Crystal & Space group & System & measured & Method & Remark & Result \\
\hline
HfGeSi$_{2}$O$_{8}$ & Immm & - & - & GW (G₀W₀@PBE) & - & calculated smallest direct gap 4.742 eV \\
MoNiSi4 & R-3m & - & - & MACE-MPA-0 (machine-learned potential) & doubtful: it relaxed to a cell whose proportions differ from the given one's by over 8% & volume 14.2 Å³ per atom \\
Ga2SeS & - & sheet & - & r2SCAN+D3(BJ) & - & energy of formation -0.70 eV per atom \\
Ge3Si3N8 & Pm & at 4 GPa & - & GGA-PBEsol & - & longest distance from Ge to its first shell of neighbours 1.847 Å; change in volume -1.811 % \\
AlVC$_{2}$ & P3m1 & - & - & TPSS & - & density of states within about 0.2 eV of the Fermi level 0.212 states/eV per atom \\
TiGeO$_{4}$ & Cmmm & - & - & MS2 & - & calculated smallest direct gap 1.569 eV \\
CuSe & P4/nmm & - & CuSe (hexagonal, P63/mmc): formation enthalpy -40 kJ/mol, or -0.207 eV/atom & DFT-LDA & doubtful: it includes the strain energy of another functional's geometry & energy of formation -0.07 eV per atom \\
InGaP2 & P3m1 & -1% uniaxial strain along [1-100] & unstrained InGaP2 (alloy, F-43m): band gap 1.9 eV (295 K) & GGA-PBEsol & - & calculated band gap 0.50 eV \\
SbBN$_{2}$ & P3m1 & - & - & GGA-PBEsol & - & density of states within about 0.2 eV of the Fermi level 0.228 states/eV per atom; mean Fermi velocity 4.517 10⁵ m/s \\
Fe2SbTe & P-6m2 & - & - & GGA-PBEsol & - & energy of formation -0.04 eV per atom \\
NaNiV$_{2}$O$_{7}$ & P2/c & - & - & PBE+U & - & net moment 0.09 μB per atom \\
HfGe$_{2}$SiO$_{8}$ & C2/m & - & - & HSE06@PBE & - & calculated band gap 4.51 eV \\
Mn$_{2}$Rh$_{2}$SbAs$_{3}$ & Pm & - & - & MACE-MPA-0 (machine-learned potential) & - & volume 16.4 Å³ per atom \\
Cd$_{3}$MgS$_{2}$Se$_{2}$ & P3m1 & - & - & RPBE & - & lowest optical phonon at the zone centre (negative if imaginary) 30.89 cm⁻¹ \\
orthorhombic SiS$_{2}$ & Ibam & at 4 GPa & - & PBE+D3(BJ) & - & static permittivity 6.8 \\
Zr6Co7Al16 & Fm-3m & +1% uniaxial strain along [001] & - & EAM (force field) & - & energy relative to the unstrained cell 0.152 meV/atom; uniaxial stress, positive in tension 0.327 GPa \\